DFT results

Q: What does DFT (LDA) give for GeSiO4 in P-3m1?
A: The computed band-gap energy is 3.4 eV.

Task: estimate the PBE+D3(BJ) result for Ga3InAs4 in P3m1, trigonal.
Answer: computed band-gap energy 0.0 eV
Measurements on In0.25Ga0.75As (alloy, F-43m) find a band gap of 1.18 eV (film, strained on GaAs, optical measurement).

Q: What does DFT-r2SCAN give for TiW2NbCo8 in P3m1?
A: The computed band-gap energy is 0.0 eV.

Task: estimate the PW91 result for ScInN2 in P4/mmm (-3% uniaxial strain along [110], other dimensions held).
Answer: computed band-gap energy 0.6 eV

Task: estimate the DFT-PBE result for Sc2InAl2N5 in R-3m.
Answer: computed band-gap energy 0.9 eV

Task: estimate the PBE0@PBE result for Sb2SiO5 in Cmc2_1, orthorhombic.
Answer: computed band-gap energy 4.6 eV

Q: What does rev-vdW-DF2 give for AuScAsCl in P3m1, trigonal (at the lattice parameters of AuInAsCl)?
A: The computed band-gap energy is 0.0 eV.

Q: What does DFT-PBE give for Ta3W2C5 in C2/m (-4.5% biaxial strain in the (001) plane, other dimensions held)?
A: The computed band-gap energy is 0.0 eV.

Q: What does PBE0@PBE give for a sheet of InS?
A: The computed band-gap energy is 3.5 eV.

Task: estimate the DFT-HSE06 result for Pb2SSe in R-3m, rhombohedral (P = 1 GPa).
Answer: computed band-gap energy 0.7 eV
Experiment gives PbS0.5Se0.5 (alloy, Fm-3m) at ambient pressure a band gap of 0.33 eV (300 K).

Q: What does DFT-PBEsol give for Ta3NbTi2C6 in C2 (at 5 GPa)?
A: The computed band-gap energy is 0.0 eV.

Task: estimate the PBE+D3(BJ) result for MgAg2SiS4 in I-4, tetragonal (+3% equibiaxial strain in (001)).
Answer: computed band-gap energy 1.7 eV